Zr₂Pd₄Zn₃ (space group C2/m)
functional: r2SCAN meta-GGA
volume: 15.8 Å³/atom

CsThTe₂Br (space group P2₁/m)
functional: r2SCAN+rVV10
volume: 43.2 Å³/atom

Sr2MgCu3Sn4 (space group P-4m2)
functional: r2SCAN meta-GGA
volume: 23.3 Å³/atom

Eu2AgTe4 (space group P-4m2)
functional: r2SCAN+rVV10
volume: 29.7 Å³/atom

CuAgZnGa (space group F4̄3m)
functional: r2SCAN meta-GGA
volume: 14.5 Å³/atom

NaSr₃Cl₇ (space group Cmcm)
functional: r2SCAN+rVV10
volume: 28.8 Å³/atom

indium monosulfide (InS) (space group R3m)
functional: r2SCAN meta-GGA
volume: 24.2 Å³/atom
measured: InS (Pnnm): volume 23.29 Å³/atom (diffraction)

Ti₇Zn (space group I4/mmm)
functional: r2SCAN meta-GGA
volume: 16.8 Å³/atom

Na₂HoSbS₄ (space group P2/m)
functional: r2SCAN meta-GGA
volume: 22.6 Å³/atom

Rb₂PtI₄ (space group I4/mmm)
functional: r2SCAN+rVV10
volume: 43.9 Å³/atom

RbKGeBr₄ (space group I4mm)
functional: r2SCAN+rVV10
volume: 34.9 Å³/atom

Y₂CoP (space group P2₁/m)
functional: r2SCAN meta-GGA
volume: 20.6 Å³/atom